- InScN2 (space group P3m1), +2% uniaxial strain along [1-100], other dimensions held: rev-vdW-DF2 computed lowest direct bandgap 1.223 eV
- monoclinic Ga2AlPAs2 (space group Pm), (001) in-plane biaxial strain of -2%: PBEsol volume 21.2 Å^3/atom
- orthorhombic ZnB2CSi (space group Pmn21), +2.4% axial strain in the [100] direction: CHGNet 0.3.0 (machine-learned potential) (remark: doubtful: it relaxed to a cell whose proportions differ from the given one's by over 8%) strain energy per atom 3.864 meV per atom, uniaxial stress (tension positive) 4.314 GPa
- rhombohedral lanthanum gallium oxide (space group R-3c), (0001) in-plane biaxial strain of -0.75%: PET-OMAD-S (machine-learned potential) volume 11.8 Å^3/atom [expt.: unstrained LaGaO3 (R-3c): volume 11.91 Å³/atom (diffraction)]
- Cd2HgF6 (space group Immm): PBEsol computed band gap 1.84 eV
- monoclinic TiSnPtSe6 (space group Cm): PBE+D3(BJ) (remark: doubtful: the gap is so narrow that the bands may be crossed or inverted) computed lowest direct bandgap 0.186 eV
- bcc metallic lithium, initial symmetry I-43d: PW91 volume 20.5 Å^3/atom [expt.: volume 21.05 Å³/atom (20 K, diffraction)]
- monoclinic Co6HfZr2Si6 (space group C2/m): PBEsol near-Fermi-level density of states (DOS, window half-width ≈ 0.4 eV) 0.581 states/eV per atom
- NbSSe, sheet: PBE average nearest-neighbor distance ⟨dNN⟩ 2.524 Å, z_max − z_min of the atomic positions 3.233 Å, lattice constant a 3.410 Å, average Nb-site bond length (6 nearest neighbors) 2.549 Å
- tetragonal Mg5S4Se (space group I-4m2): PBEsol+D3(BJ) ΔHf -1.46 eV/atom
- tetragonal Sn4ZnTe5 (space group I4/mmm): PBEsol volume 29.5 Å^3/atom
- tetragonal Co2Ni3Si10 (space group I4/mmm), (001) in-plane biaxial strain of -1.5%: PBEsol strain along the (001) plane normal 1.765 %
- orthorhombic LaN3O9 (space group C2221): PBEsol (remark: doubtful) mh* (harmonic average over directions) 1.389 m0
- rhombohedral Mg2GeSiO6 (space group R3): MACE-MPA-0 (machine-learned potential) elastic stiffness c44 85.20 GPa, Poisson's ratio (Hill) 0.250, longitudinal acoustic velocity (polycrystalline average) 8.613 km s⁻¹, transverse sound velocity vt of the polycrystalline aggregate 4.976 km s⁻¹, θD from elastic constants 775.1 K
- cubic LiCaSnNbO6 (space group F-43m): PBEsol (remark: doubtful) me* 1.56 m0
- rhombohedral HfTiC (space group R3m): SCAN near-Fermi-level density of states (DOS, window half-width ≈ 0.2 eV) 0.612 states/eV per atom, average vF 3.259 10⁵ m/s